Simulation summary

- LaLu3Te4F4 in Imm2: GGA-PBEsol volume 20.6 Å³/atom
- HfWSi in Ima2: PET-OMat-S (machine-learned potential) volume 16.4 Å³/atom
- Ta2O5 (tantalum(V) oxide) in Cmmm, biaxially strained by +2.4% in the (010) plane: SevenNet-l3i5 (machine-learned potential) volume 14.6 Å³/atom [measured: unstrained Ta2O5 (Pmmm): volume = 12.73 Å³/atom (diffraction)]
- Zn2SnGeP4 in I-4: GGA-PBEsol volume 21.0 Å³/atom
- GaAl2N3 in I4/mmm, +1.6% biaxial strain in the (001) plane: LDA volume 8.7 Å³/atom
- TaNbC2 in P-6m2: MACE-MPA-0 (machine-learned potential) volume 13.1 Å³/atom
- AsPS3 in Pc: r2SCAN+D3(BJ) volume 23.1 Å³/atom
- alpha-quartz SiO2 in P3221: r²SCAN volume 12.6 Å³/atom [measured: volume = 12.56 Å³/atom (298 K, diffraction)]
- ordered Ga0.2Al0.8P in I-4: PET-MAD-S 1.6 (machine-learned potential) volume 20.5 Å³/atom
- CeFeGe3 in I4mm, external pressure of 7.5 GPa: PET-OMat-S (machine-learned potential) volume 17.2 Å³/atom
- GaPSSe3 in P1, +1% biaxial strain in the (001) plane: GGA-PBEsol volume 24.8 Å³/atom
- Mg4SnSiO8 in F-43m: GGA-PBEsol volume 10.4 Å³/atom
- LaRuIn5 in P4/mmm: WC volume 23.6 Å³/atom
- NaSbO2 (sodium metaantimonite) in C2/c: MACE-MPA-0+D3(BJ) (machine-learned potential) (remark: doubtful: it relaxed to a cell whose proportions differ from the given one's by over 8%) volume 15.1 Å³/atom
- NiTeSe4 in P-1: r2SCAN+rVV10 volume 22.7 Å³/atom
- PbO2 in Pnnm, at 4.5 GPa: HSE (remark: doubtful) volume 13.5 Å³/atom [measured: PbO2 (P42/mnm) at ambient pressure: volume = 13.88 Å³/atom (diffraction)]
- FeAs2 in Pnnm, at 4 GPa: TM volume 14.3 Å³/atom [measured: FeAs2 (Pnnm) at ambient pressure: volume = 15.23 Å³/atom (diffraction)]
- TiRuAl2 in P-6m2: LAK volume 15.6 Å³/atom
- InGa2PAs2 in I-4m2: BEEF-vdW volume 24.9 Å³/atom
- FeSi (iron monosilicide) in Pm-3m: MS2 volume 10.3 Å³/atom
- BeZnCd4Se6 in Cm: MS0 volume 25.5 Å³/atom
- SrAlAuS3 in Cmcm: MACE-MPA-0 (machine-learned potential) volume 22.3 Å³/atom
- Hf3Ti3Mo2Ga4 in C2/m: r²SCAN volume 16.9 Å³/atom
- AgGa3As2Se2 in P-4m2, biaxially strained by +2.4% in the (110) plane: SCAN volume 24.2 Å³/atom
- D022 VNi3 in I4/mmm, ε_[001] = +1.6%, uniaxial: GGA-PBEsol volume 10.8 Å³/atom [measured: unstrained VNi3 (I4/mmm): volume = 11.31 Å³/atom (diffraction)]
- RbSrTlCl6 in P312: MACE-MPA-0 (machine-learned potential) volume 37.4 Å³/atom
- NaAgLiSb in P63mc, -1% biaxial strain in the (0001) plane: GGA-PBEsol volume 21.0 Å³/atom
- K3Ag3P2 in R-3m: r²SCAN volume 26.4 Å³/atom
- YCu5Te in P4/mmm: WC volume 17.1 Å³/atom
- YLiSTe in R-3m: BEEF-vdW volume 25.4 Å³/atom
- InNbO4 (indium orthoniobate) in P2/c: HSE volume 12.0 Å³/atom [measured: volume = 11.96 Å³/atom (diffraction)]
- Ag2CoAl3 in P4/mmm: HISS volume 14.7 Å³/atom